Simulation summary

Formula & Symmetry & Theory & V/N [Å³/atom] & experimental value \\
\hline
rhombohedral GeBiSbTe4 & R3m & rVV10 & 33.4 & - \\
CuPt-ordered In$_{0.5}$Al$_{0.5}$P & #160 & GFN1-xTB (tight binding) & 23.8 & - \\
ordered W$_{0.5}$Mo$_{0.5}$Se$_2$ & #51 & PBE+D3(BJ) & 19.8 & - \\
ordered WSi$_{1.5}$Ge$_{0.5}$ & #38 & r2SCAN meta-GGA & 13.8 & - \\
NaScSi2O6 & C2/c & DFT (PBEsol) & 11.4 & volume = 11.38 Å³/atom (diffraction) \\
Cu$_2$Ti$_3$CrS$_8$ & #166 & DFT (PBEsol) & 17.0 & - \\
Ta$_3$Ti & #225 & PET-OMat-S (machine-learned potential) & 18.0 & - \\
Y$_2$Re$_2$AlSb & #38 & r2SCAN meta-GGA & 21.0 & - \\
BiSbSeTe$_2$ & #8 & MACE-MPA-0+D3(BJ) (machine-learned potential) & 31.0 & - \\
orthorhombic manganese phosphide & - & DFT (PBE) & 12.1 & volume = 12.34 Å³/atom (diffraction) \\
TiMoN & #74 & MACE-MPA-0 (machine-learned potential) & 12.2 & - \\
WGeSi & #42 & MACE-MPA-0 (machine-learned potential) & 14.4 & - \\
LiFeAs & P4/nmm & DFT (PBE) & 14.6 & volume = 14.94 Å³/atom (100 K, diffraction) \\
L10 PdAu & - & DFT (PBEsol) & 15.7 & - \\
ordered Al$_{0.5}$Ga$_{0.5}$P$_{0.5}$As$_{0.5}$ & #26 & DFT-LDA & 21.2 & - \\
GeSb2Se2Te2 & R3m & rev-vdW-DF2 & 28.4 & - \\
Sc$_8$Cu$_3$AgAl$_4$ & #221 & SevenNet-l3i5 (machine-learned potential) & 19.1 & - \\
ordered CdSe$_{0.25}$S$_{0.25}$Te$_{0.5}$ & #6 & DFT (PBEsol) & 30.3 & - \\
GeSi3C3Sn & Pm & DFT (PBE) & 14.6 & - \\
ordered Ga$_{0.75}$Al$_{0.25}$P & #121 & SevenNet-l3i5 (machine-learned potential) & 20.8 & - \\
magnesium indium selenide & #166 & PBE+D3(BJ) & 27.0 & - \\
tungsten trioxide & #221 & DFT (PBEsol) & 13.7 & WO3 (P21/c): volume = 13.22 Å³/atom (diffraction) \\
Ba$_2$ZrSnO$_6$ & #123 & SevenNet-0 (machine-learned potential) & 15.0 & - \\
ordered Cd$_{0.5}$Hg$_{0.5}$S$_{0.5}$Te$_{0.5}$ & #156 & DFT (PBEsol) & 29.7 & - \\